DFT results

Crystal; Symmetry; Case; Method; Remark; Calculated bandgap energy [eV]; experimental value
NaSrSnNbO6; F-43m; -; DFT-r2SCAN; -; 3.9; -
SrLi₄Ge₃; P4/mmm; -; DFT-HSE06; -; 0.0; -
La₂PbI₂; R3̄m; +1% biaxial strain in the (001) plane, other dimensions held; PBEsol+D3(BJ); -; 0.3; -
orthorhombic HgO; -; +0.75% uniaxial strain along [100]; HSE06@PBE; -; 2.1; unstrained HgO (Pnma): band gap 1.9 eV (powder)
CsGeI₂Br; Pmmm; -; HSE06@PBE; -; 2.1; -
In6AlGaAs8; Amm2; -; DFT-HSE06; -; 0.8; -
Sr₂CaRuO₆; I4/m; -1.6% biaxial strain in the (001) plane; DFT-r2SCAN; -; 0.0; -
Ba₃As₂O₈; R3̄m; -; TASK; -; 6.3; -
LiLuO₂; I4₁/amd; -; TASK; -; 6.2; -
NbMoTe₄; P3̄m1; +2% biaxial strain in the (0001) plane, other dimensions held; DFT-HSE06; -; 0.0; -
UAuSb₂; P4/nmm; +2% biaxial strain in the (001) plane; HSEsol; -; 0.0; -
RbAuCl4; C2/c; -; TPSSh; -; 2.9; optical gap 2.37 eV (layered ABX4 type, monoclinic, powder absorption spectroscopy)
C₂₈H₁₄Cl₂N₄; P1̄; -; CAM-B3LYP; doubtful: the k-mesh, or the interpolation on it, may be too coarse; 1.7; -
SrCaLa₂Ag₂S₆; Pm; -; vdW-DF3-opt1; -; 1.3; -
C₂₆H₁₀F₂N₄S₂; P1̄; at 1 GPa; HLE17; -; 0.4; -
Nb₃W₂Mo₃; Immm; -; DFT-HSE06; -; 0.0; -
C₁₀H₁₂N₂O₈S₂; P1̄; at 1 GPa; DFT (LDA); -; 3.3; -
CuNCO; P2₁/m; +0.75% biaxial strain in the (001) plane; rev-vdW-DF2; doubtful: it relaxed to a cell whose proportions differ from the given one's by over 8%; 2.9; -
Cu3Au-type ZrIr₃; -; at 2 GPa; DFT-HSE06; -; 0.0; -
C₆H₄Br₂O₂S; Pc; -; HSE06+D3(BJ); -; 4.1; -
In₃GaAs₃Sb; Amm2; -; M08-HX; doubtful: differences from other cells or methods may come from unequal k-meshes, smearings or other settings; 2.8; -
Mg2Zn3Te2O3; P1; -; CAM-B3LYP; -; 4.0; -
In₆WO₁₂; R3̄; +1.2% uniaxial strain along [0001]; DFT-PBEsol; -; 1.9; -
Ti₃Nb₂V₂N₇; R3m; -; LAK; -; 0.0; -